First-principles data

With HSE06+D3, we obtain for BSe (C2/m) a theoretical Eg of 2.9 eV.
Calculations on Co3B (cobalt boride) (Pnma) with r2SCAN meta-GGA yield a mass density of 8.43 g/cm3, an E_compound − E_competing phases of 36 meV/atom, an atomisation energy per atom of 5.20 eV/atom and a density of states at the Fermi level of 0.78 per eV per atom. Measurements on it find a density of 8.13 g/cm³ (orthorhombic).
With DFT (PBEsol), we obtain for Ti3GeN2 (P63/mmc) a magnetization M of 0.0 μB per atom.
With r2SCAN meta-GGA, we obtain for He in an interstitial position (He_i) in CrB-type ZrSi (remark: in a cell of 16 atoms) an interstitial helium binding energy of -3.60 eV and a relaxation volume Ω_rel of an interstitial helium atom of 6.8 Å3.
With the study of doping limits (r²SCAN, against HSE06's band edges), we obtain for BiSc3(BO3)4 (R32) a p-type doping limit above the VBM of 1.00 eV.
Calculations on the (001) surface of Ti2VO5 (C2/c) with r²SCAN+U+rVV10 yield a surface energy γ of 1.7 J/m2.
With r²SCAN+rVV10, we obtain for Cd3MnTe4 (Pmm2) a magnetization M of 0.0 μB per atom.
With r2SCAN meta-GGA, we obtain for the (1 1 2) facet of intermetallic Y2IrAl8 (P4/mmm) a surface energy γ of 1.4 J/m2.
Calculations on CrB-type VB (Cmcm) with r²SCAN+rVV10 yield a heat of formation of -0.9 eV/atom. Experimentally, it has a formation enthalpy of -33.1 kcal/mol (298 K).
Calculations on CsLaZnTe3 (Cmcm) with r2SCAN meta-GGA yield an ε∞ (r2SCAN) of 5.84.
With r2SCAN meta-GGA, we obtain for CaReB4 (calcium rhenium boride) (Cmmm) a magnetization M of 0.0 μB per atom.
With r2SCAN meta-GGA, we obtain for CuAlSnSe4 (copper aluminum tin selenide) (I-4) a bulk modulus B0 of 42 GPa.
Calculations on α-Sr2V2O7 (P-1) with HSE06 hybrid DFT yield a theoretical Eg of 5.1 eV. When it is measured, the band gap is 2.97 eV (powder, UV-visible absorption edge).
Calculations on LuScO2 (lutetium scandium oxide) (R-3m) with r²SCAN+rVV10 yield a modulus of rigidity of 60 GPa and a Young's modulus E of 158 GPa.
With r2SCAN meta-GGA, we obtain for a neutral O vacancy in RbLaO2 (R-3m) (O-rich) a formation energy E_f of 6.8 eV.
Calculations on Ca2IrB (calcium iridium boride) (R3m) with r²SCAN+rVV10 yield a magnetization M of 0.0 μB per atom.
With r2SCAN meta-GGA, we obtain for intermetallic Ni2Ir (Immm) (remark: 63% if the elements aren't told apart) a surface area fraction of the dominant form on the equilibrium crystal shape of 35.1 %.
With HSEsol, we obtain for Sr3Ga2O6 (strontium gallium oxide) (P21/c) a volume of 17 Å3/atom.
With r²SCAN+rVV10, we obtain for Sc2ZnN (scandium zinc nitride) (P63/mmc) a mass density of 4.50 g/cm3, an E_compound − E_competing phases of 171 meV/atom, an atomisation energy per atom of 4.89 eV/atom and a density of states at the Fermi level of 0.61 per eV per atom.
Calculations on Ti4NH (I41md) with r2SCAN meta-GGA yield a mass density of 4.61 g/cm3, an E_compound − E_competing phases of 7 meV/atom, an atomisation energy per atom of 5.17 eV/atom and a density of states at the Fermi level of 0.35 per eV per atom.
Calculations on Sc4Se5S (C2/m) with r²SCAN+rVV10 yield a mass density of 4.31 g/cm3, an E_compound − E_competing phases of 90 meV/atom, an atomisation energy per atom of 5.27 eV/atom and a density of states at the Fermi level of 0.06 per eV per atom.
With HSE06 with spin-orbit coupling where it matters, over all directions, we obtain for Ba3Lu2O6 (barium lutetium oxide) (I4/mmm) an electron effective mass m* of 1.13 m_e.
With r²SCAN+U+rVV10, we obtain for RbFeCl4 (rubidium iron chloride) (Pnma) a magnetization M of 0.0 μB per atom.
With r2SCAN meta-GGA, we obtain for the (101) surface of ZrTiC2 (C2/m) a vacuum work function of 4.3 eV.